Calculated properties

1. ferroelectric orthorhombic HfO2, (100) slab, film thickness 5.2 Å: HSE06@PBE calculated electronic band gap 5.91 eV [measured: bulk HfO2 (monoclinic, P21/c): band gap = 5.7 eV]
2. 3C-SiC (F-43m), (110) slab, slab thickness 6.2 Å, H-passivated: PBEsol calculated electronic band gap 2.33 eV [measured: bulk SiC (3C, zincblende, F-43m): band gap = 2.4 eV (298 K)]
3. Mo (Im-3m), (110) slab, film thickness 15.7 Å: r2SCAN calculated electronic band gap 0.00 eV [measured: bulk Mo (Im-3m): band gap = 0 eV (a metal, no gap)]
4. Sb2Se3 (Pnma): LDA calculated electronic band gap 0.70 eV [measured: band gap = 1.2 eV (orthorhombic)]
5. Ti2GeO6 (C222): HSE06 calculated electronic band gap 5.44 eV
6. GeCSi14 (Pm): GFN1-xTB (tight binding) (remark: doubtful: so small a gap may close between the k-points) calculated electronic band gap 0.09 eV
7. Pd2Pt2Cd8MgZn3 (Fmm2): r2SCAN calculated electronic band gap 0.00 eV
8. PbSiGe2 (P-4m2): PBEsol calculated electronic band gap 0.00 eV
9. LuNiP (F-43m), (110) slab, film thickness 4.1 Å: HSE06 (remark: doubtful: the step to a band edge, which was taken from another method's bands, may not hold here) calculated electronic band gap 0.49 eV
10. rock-salt YN: PBE calculated electronic band gap 0.20 eV [measured: band gap = 1.5 eV]
11. wurtzite AlP (P63mc), (11-20) surface, 7.8 Å film: r2SCAN calculated electronic band gap 2.26 eV [measured: bulk AlP (F-43m): band gap = 2.45 eV (300 K, indirect absorption edge)]
12. Ta2O5 (Cmmm), (110) slab, film thickness 7.3 Å: LDA calculated electronic band gap 2.69 eV [measured: bulk Ta2O5 (phase not stated): band gap = 4.0 eV (approximate)]
13. Ge2CO2 (I-4m2), 2D sheet, 5-layer: r²SCAN+D3(BJ) calculated electronic band gap 1.96 eV
14. BAs (P3m1), sheet, 4 layers: HSE06@PBE calculated electronic band gap 1.01 eV [measured: bulk BAs (cubic (zinc blende), F-43m): band gap = 1.82 eV (single crystal, 300 K, UV-visible absorption)]
15. BaMnAu2 (P4/mmm), (110) surface, 9.7 Å film: PBE calculated electronic band gap 0.00 eV
16. K2NaAlAsP (Ima2): HSE06@PBE calculated electronic band gap 1.93 eV